Simulation summary

Formula  Space group  Case  measured  Theory  Remark  Result
SnPt3SSe7  P3m1  neutral Pt vacancy (site 1 of 3), 36-atom cell, from the pure elements  -  optB88-vdW  doubtful: it includes the strain energy of another functional's geometry  formation enthalpy 3.1 eV
Ti5Se4  I4/m, tetragonal  -  -  MS-B86bl  -  D(E) averaged from about 0.4 eV below to about 0.4 eV above EF 0.741 states/eV per atom
PtNiGe  P4/nmm, tetragonal  -  -  DFT-PBEsol  -  D(E) averaged from about 0.4 eV below to about 0.4 eV above EF 0.233 states/eV per atom
Ti3Ta2NbRu6  P4mm, tetragonal  Ru_Ti⁰ defect (site 3 of 3), 24-atom cell, from the pure elements  -  DFT (LDA)  doubtful: it includes the strain energy of another functional's geometry  formation enthalpy 2.4 eV
merenskyite (palladium ditelluride)  -  Ir_Pd defect, 25% Ir  -  r2SCAN+SOC  -  D(E) averaged from about 0.4 eV below to about 0.4 eV above EF 0.410 states/eV per atom
Hf2ZrS3Se3  P31m  sheet, 3 layers  -  rVV10  -  me* 0.45 m_e
TlCrC2O6  R-3, rhombohedral  V_O⁰ defect, 30-atom cell  -  DFT-PBEsol  -  cell spin magnetic moment 9 μB; largest single-site spin moment (m_max) 2.546 μB
Bi4V2O11  P-1, triclinic  Mo_V defect, 1 in 4  -  DFT-HSE06  doubtful: the cell isn't fully relaxed  substitutional energy 2.6 eV
Al3GaP2As2  P-1, triclinic  -  -  HSEsol  doubtful: it includes the strain energy of another functional's geometry  enthalpy of mixing ΔH_mix from the P21/m end members Ga2PAs and Al2PAs -4.582 meV per atom
RhPtPd4  -  (001)-oriented slab, about 13 Å thick (on the ordered crystal's own axes), with Ni for the outermost Pd  -  DFT-HSE06  doubtful  work function φ 4.5 eV
V2CrCo  P4/mmm, tetragonal  (110) facet, 4.1 Å film  -  DFT-PBEsol  -  work function φ 4.6 eV
rutile (titanium dioxide)  -  -  shear modulus 112.44 GPa (rutile, single crystal, 298 K, Hill average from single-crystal constants, ultrasonic pulse), Young's modulus 285.1 GPa (Hill average of measured elastic constants), C11 271.43 GPa (rutile, single crystal, 298 K), C12 178 GPa (rutile, single crystal, 298 K, adiabatic), C13 148 GPa (rutile), C33 460 GPa (rutile, single crystal)  DFT-HSE06  -  G_Hill 126.6 GPa; VRH-averaged elastic modulus E 323.3 GPa; elastic tensor component C11 302.4 GPa; elastic tensor component C12 195.2 GPa; elastic tensor component C13 172.1 GPa; elastic tensor component C33 541.3 GPa
PtNiAl3  P3m1, trigonal  Co_Pt defect (site 2 of 3), 1 in 12  -  DFT-r2SCAN  -  D(E) averaged from about 0.4 eV below to about 0.4 eV above EF 0.234 states/eV per atom
Zr4PtCu  I422, tetragonal  (100) facet, 6.6 Å film  -  DFT-PBEsol  -  surface energy σ 2.0 J m-2
ScCu4In  F-43m, cubic  Ag_Cu defect, 1 in 16  -  r2SCAN+rVV10  -  substitutional energy 0.5 eV
CsCl-type RhIn  Pm-3m  Sn substituting for Rh, 1 in 16  -  DFT-HSE06  -  substitutional energy 3.7 eV
vacancy-ordered double perovskite K2TiCl6  Fm-3m  (111) surface, 11.2 Å film  -  DFT-HSE06  -  calculated lowest direct bandgap 3.640 eV
BeAg2SnTeS3  P1, triclinic  -  -  DFT-HSE06  -  volume per atom 23 Å3/atom
LaYAl2  P4/mmm, tetragonal  (110) facet, 20.6 Å film  -  vdW-DF3-opt1  doubtful: it includes the strain energy of another functional's geometry  surface energy σ 1.2 J m-2
LaPt4Zn2Al  R-3m, rhombohedral  (10-10) facet, 6.2 Å film  -  DFT-r2SCAN  -  ⟨dNN⟩ 2.561 Å; geometric slab thickness excluding atomic radii 6.075 Å; shortest interatomic distance 2.387 Å
Rh3Si  I4/mcm, tetragonal  (101) facet, 10.8 Å film  -  r2SCAN+SOC  -  calculated band gap 0.0 eV
Cu4Sn3Pb5  P-43m, cubic  -  -  PET-OMat-S (machine-learned potential)  -  formation energy 0.1 eV/atom
hafnium monosulfide (HfS)  I41md, tetragonal  (110) facet, 13.1 Å film  -  DFT-PBEsol  -  work function φ 3.0 eV
ZnGePAs  I212121, orthorhombic  -  -  DFT-HSE06  -  formation energy -0.3 eV/atom
In4GaP4Sb  Imm2, orthorhombic  (010) facet, 8.4 Å film  -  HISS+SOC  doubtful: it includes the strain energy of another functional's geometry  surface energy σ 0.7 J m-2
CdInGaGeN4  I-4, tetragonal  -  -  DFT-PBEsol  doubtful  static dielectric constant ε0 13
K3NbO2S2  Fmm2, orthorhombic  (110) facet, 10.3 Å film  -  MACE-MPA-0 (machine-learned potential)  -  surface energy σ 0.3 J m-2
TaNbInC  P-6m2, hexagonal  W_Ta defect, 1 in 8  -  DFT-r2SCAN  -  a-axis lattice constant 3.161 Å; c lattice constant 14.41 Å; mean distance between the dopant and its 3 nearest neighbours 2.148 Å; relative change in volume per atom -0.542 %
La2GaTe  Cmcm, orthorhombic  (001) facet, 8.7 Å film  -  mBEEF  -  D(E) averaged from about 0.2 eV below to about 0.2 eV above EF 0.805 states/eV per atom
SrNi2Ge  R-3m, rhombohedral  -  -  DFT-PBEsol  -  volume per atom 19 Å3/atom
CaCoF5  C2/c, monoclinic  -  -  DFT-PBEsol  not the ground state  largest single-site spin moment (m_max) 3.046 μB
Sc4PdGa3  P4/mmm, tetragonal  -  -  DFT-PBEsol  -  D(E) averaged from about 0.2 eV below to about 0.2 eV above EF 0.448 states/eV per atom; G_Hill 37.60 GPa; VRH-averaged elastic modulus E 99.42 GPa; elastic tensor component C11 116.1 GPa; elastic tensor component C12 85.24 GPa; elastic tensor component C13 81.48 GPa